crystal & symmetry & case & lab value & theory & remark & computed energy gap [eV] \\
\hline
Ga2Ag2SSe3 & No. 1 & P1 order with 67% unlike pairs & - & DFT-HSE06 & - & 1.67 \\
4H-germanium & - & +1.5% shear strain between [0001] and [11-20] & - & DFT-r2SCAN & - & 0.22 \\
Ta5AgIn4 & P4/mmm & - & - & DFT-PBEsol & - & 0.00 \\
MnRbSe2 & No. 119 & - & - & SCAN & - & 0.00 \\
Cu4Ni3Ru & No. 115 & - & - & DFT-PBEsol & - & 0.00 \\
HgCdMg3SeTe4 & No. 8 & - & - & DFT-HSE06 & - & 1.93 \\
Mg3AsCl3 & Pm & - & - & DFT (LDA) & - & 1.28 \\
NiCu3Ti2 & No. 65 & on the lattice of Ti2Cu3Al & - & DFT-r2SCAN & - & 0.00 \\
cubic cobalt monogermanide & - & -2.4% biaxial strain in the (001) plane & unstrained CoGe (P213): band gap 0 eV (metallic, no gap) & sX-LDA & - & 0.00 \\
Be4Mg2SeTe5 & Cm & at 1 GPa & - & DFT-HSE06 & - & 2.90 \\
CdLi4N2 & No. 12 & - & - & DFT-HSE06 & - & 1.44 \\
In2Pt & No. 140 & - & - & SCAN+rVV10 & - & 0.00 \\
OsRbCsCl4Br2 & No. 119 & - & - & HSEsol & doubtful: the run may have ended in a false, metastable or unconverged electronic or spin state & 0.00 \\
CuCo3TaTi & No. 160 & - & - & DFT-HSE06 & - & 0.00 \\
Rh3Te2 & No. 155 & - & - & DFT-HSE06 & - & 0.00 \\
BiIrLaO6 & No. 163 & on the lattice of LaIrSbO6 & - & DFT-HSE06 & - & 0.00 \\
neodymium copper oxide & No. 139 & on the lattice of Dy2CuO4 & - & DFT-PBEsol & - & 0.00 \\
CdPb3SSe3 & No. 44 & +2% uniaxial strain along [100], other dimensions held & - & M06-SX & - & 1.56 \\
SnCd2Pb2Se5 & No. 12 & - & - & DFT-HSE06 & - & 0.68 \\
In2PbO4 & No. 227 & - & - & DFT-r2SCAN & - & 2.47 \\
RuEuAs & No. 129 & - & - & r2SCAN+D3(BJ) & - & 0.00 \\
Sc2CoIn8 & P4/mmm & - & - & PBEsol+DMFT & - & 0.00 \\
MoHfSnS6 & No. 156 & at 6 GPa & - & HISS & - & 0.00 \\
Mg2Ge2P3As & No. 5 & - & - & DFT-HSE06 & - & 2.03 \\